Computed values

With MACE-MPA-0+D3(BJ) (machine-learned potential), we obtain for trigonal InGa3Tl4Se8 [P3m1] (+1% biaxial strain in the (0001) plane) a volume of 28.6 Å³ per atom.

Calculations on ZrSn2Te6 [P-31c] with rev-vdW-DF2 yield a volume of 31.6 Å³ per atom.

Calculations on hexagonal YSiGe [P-6m2] (P-6m2 order with 100% unlike pairs) with DFT (r2SCAN) yield a volume of 20.4 Å³ per atom.

Calculations on tetragonal niobium monoarsenide [I41md] (-2.25% uniaxial strain along [110]) with DFT (r2SCAN) yield an energy relative to the unstrained cell of 9.634 meV/atom and a uniaxial stress, positive in tension of -7.764 GPa.

Calculations on BaCaGeS4 [P21/m] with DFT-PBEsol yield a mean electron effective mass of 0.69 electron masses.

Calculations on tetragonal ZrPt4Au4 [I4/mmm] with DFT (LDA) yield a density of states within about 0.2 eV of the Fermi level of 0.269 states/eV per atom.

With hybrid DFT (HSE06), we obtain for Rb2CaPbBr6 [Fm-3m] (on the lattice of Cs2CaPbBr6) a theoretical smallest direct gap of 4.641 eV and a hole mass (harmonic mean over directions) of 1.210 m_e.

With DFT (LDA), we obtain for beta-cobalt monoaluminide a volume of 10.8 Å³ per atom.

With hybrid DFT (HSE06), we obtain for Hf2PtSi2 [C2/m] a formation energy of -1.06 eV per atom.

With optB86b-vdW, we obtain for hexagonal silicon(IV) oxide [P6322] a hole mass (harmonic mean over directions) of 1.724 m_e.

Calculations on trigonal LuTiTaO6 [P-31c] with SevenNet-0 (machine-learned potential) yield a volume of 12.2 Å³ per atom.

Calculations on K2NiF4-type dicalcium germanate (+0.75% biaxial strain in the (100) plane) with hybrid DFT (HSE06) yield a volume of 11.8 Å³ per atom. Measurements on unstrained Ca2GeO4 (Pnma) find a volume of 14.46 Å³/atom (295 K, diffraction).

Calculations on tetragonal TaCo4Si5 [P4/mmm] with PET-OMat-S (machine-learned potential) yield a shear modulus (Hill average) of 33.82 GPa, a Young's modulus (Hill average) of 95.99 GPa, an elastic constant C11 of 218.0 GPa, an elastic constant C12 of 202.2 GPa, an elastic constant C13 of 172.2 GPa and an elastic constant C33 of 250.4 GPa.

Calculations on cubic CaFe3O4 [Pm-3m] (spins parallel) with HSEsol yield a net magnetic moment of 1.50 μB per atom.

Calculations on tetragonal Pt4NiCu5 [P4/mmm] (+2% biaxial strain in the (001) plane) with DFT (r2SCAN) yield a strain normal to the (001) plane of -3.523 %.

Calculations on orthorhombic silicon(IV) selenide (+3% biaxial strain in the (001) plane) with rev-vdW-DF2 (remark: without LO-TO splitting) yield a highest zone-center phonon frequency of 486 cm⁻¹. In experiments on unstrained SiSe2 (bulk chain structure of edge-sharing tetrahedra, Ibam), the highest zone-centre phonon is 515 cm⁻¹ (Raman).

Calculations on tetragonal ordered CoGa0.8Al0.2 [P4/mmm] (+1.5% uniaxial strain along [110]) with PET-OMat-S (machine-learned potential) yield a volume of 12.0 Å³ per atom.

Calculations on C4H8N2O2Se [P-1] with r2SCAN+D3(BJ) (remark: doubtful: the cell may not be fully relaxed) yield a mean electron effective mass of 3.66 electron masses.

Calculations on O3-NaScO2 (+2.25% shear strain between [0001] and [1-100]) with DFT (r2SCAN) yield an onset of strong absorption (10 per μm) of 5.241 eV, a reflectance at 589 nm of 10.44 %, a refractive index at 589 nm of 1.955, an extinction coefficient at 589 nm of 0.000, a refractive index at 193 nm of 2.090 and an extinction coefficient at 193 nm of 0.609.

With DFT-PBEsol, we obtain for orthorhombic Au2CdGeSe2Te2 [Fmm2] a formation energy of -0.11 eV per atom.

With DFT (LDA), we obtain for trigonal ordered Si0.5Ge0.5O2 [P-3m1] a formation energy of -2.32 eV per atom.

With r2SCAN+D3(BJ), we obtain for monoclinic NbPt2S4Te2 [C2/m] (on the lattice of VPt2S4Te2) a mean distance to the nearest neighbour of 2.469 Å and a mean distance from the Nb site to its 2 nearest neighbours of 2.463 Å.

Calculations on triclinic C4H8N10O8 [P-1] (+3% biaxial strain in the (001) plane) with rVV10 yield a volume of 9.9 Å³ per atom. When unstrained C4H8N10O8 (P-1) is measured, the volume is 9.79 Å³/atom (296 K, diffraction).

With hybrid DFT (HSE06), we obtain for Sb2SeO6 [Ccce] a volume of 13.0 Å³ per atom.